TlTaS3 (space group Cmc21) by DFT (r2SCAN) → volume per atom 27.6 Å3/atom; vs measured: TlTaS3 (Pnma): volume 22.97 Å³/atom (diffraction)
PdPtBr₈ (space group I4̄, tetragonal) by r2SCAN+rVV10 → volume per atom 28.1 Å3/atom
α-tin(II) telluride by optB86b-vdW → volume per atom 32.2 Å3/atom; vs measured: SnTe (Fm-3m): volume 31.45 Å³/atom (diffraction)
Y₂Co₂H₉ (space group C2/m, monoclinic) by DFT (r2SCAN) → volume per atom 8.4 Å3/atom
VFe (space group P4/nmm, tetragonal) by DFT (r2SCAN) → volume per atom 12.5 Å3/atom; vs measured: VFe (Pm-3m): volume 12.32 Å³/atom (diffraction)
CaZrNi₂Sb₂ (space group P4̄m2, tetragonal) by DFT-PBE → volume per atom 20.5 Å3/atom
TlFe3Te3 (space group P63/m) by r2SCAN+rVV10 → volume per atom 22.8 Å3/atom; vs measured: volume 22.84 Å³/atom (diffraction)
Li₄CdO₃ (space group Cm, monoclinic) by DFT (r2SCAN) → volume per atom 10.0 Å3/atom
rock salt manganese mononitride (space group Fm3̄m, cubic) by DFT (r2SCAN) → volume per atom 9.2 Å3/atom
PdIn2S4 (space group I4/m) by DFT (r2SCAN) → volume per atom 23.6 Å3/atom
lithium borocarbide (LiBC) (space group F4̄3m, cubic) by hybrid DFT (HSE06) → volume per atom 6.2 Å3/atom
cesium sodium hexacyanocobaltate(III) (Cs₂NaCo(CN)₆) (space group Fm3̄m, cubic) by r2SCAN+rVV10 → volume per atom 19.6 Å3/atom
Ra2BaPoO6 (space group C2/m) by hybrid DFT (HSE06) → volume per atom 18.5 Å3/atom
CoVO4 (space group C2/m) by r2SCAN+U+rVV10 → volume per atom 10.5 Å3/atom
Sc2Ti3CH2 (space group R-3m) by DFT-PBEsol → volume per atom 13.4 Å3/atom
Tm₃Pd₃AlGe₂ (space group P6̄2m, hexagonal) by DFT-PBE → volume per atom 19.0 Å3/atom
RbMgPdF5 (space group Imma) by r2SCAN+rVV10 → volume per atom 14.8 Å3/atom
TiCo2Sn2 (space group P-3m1) by DFT (r2SCAN) → volume per atom 16.2 Å3/atom
Mg₂GeTeBr₄ (space group R3̄m, rhombohedral) by r2SCAN+rVV10 → volume per atom 27.4 Å3/atom
Mn2Pt3O8 (space group C2/m) by r2SCAN+U+rVV10 → volume per atom 12.0 Å3/atom
BAsTe₃ (space group R3c, rhombohedral) by r2SCAN+rVV10 → volume per atom 30.8 Å3/atom
LiH₅TeO₆ (space group P1, triclinic) by DFT (r2SCAN) → volume per atom 8.4 Å3/atom
Bi₂CdS₄ (space group C2/m, monoclinic) by r2SCAN+rVV10 → volume per atom 24.4 Å3/atom
La2Ni2O5 (space group P4/mmm) by DFT (r2SCAN) → volume per atom 12.4 Å3/atom